Calculated properties

* PtS$_8$Zr$_3$ (space group P$\bar{3}$m1, #164): HSE06+D3 volume 22.0 Å³/atom
* BiLu$_2$N (space group P4/nmm, #129), at 2 GPa: HSE06 volume 21.5 Å³/atom
* PtS$_3$Se$_3$Zr$_2$ (space group R3, #146): LDA volume 21.3 Å³/atom
* CLaRu$_2$Zn$_2$ (space group P4/mmm, #123): r2SCAN volume 15.8 Å³/atom
* Au$_4$Zr (space group I4/m, #87), +1% equibiaxial strain in (001): r2SCAN volume 18.1 Å³/atom
* Cu3Ga (space group Pm-3m): PBEsol volume 12.0 Å³/atom
* Co$_3$Ga (space group Pm$\bar{3}$m, #221): SevenNet-l3i5 (machine-learned potential) volume 11.6 Å³/atom
* CuNbS$_3$ (space group P2$_1$/m, #11): rev-vdW-DF2 volume 16.6 Å³/atom
* C$_{10}$H$_{24}$Cu$_2$N$_4$O$_8$ (space group P$\bar{1}$, #2): PET-OMat-S+D3(BJ) (machine-learned potential) (remark: not the ground state) volume 8.5 Å³/atom; vs observed: volume = 8.57 Å³/atom (123 K, diffraction)
* K2IrCl2Br4 (space group I4/mmm): PBEsol volume 27.8 Å³/atom
* GeLuO$_6$Te (space group P312, #149): SOGGA11 volume 12.8 Å³/atom
* GeO$_8$SiTi$_2$ (space group I$\bar{4}$m2, #119): r2SCAN volume 10.1 Å³/atom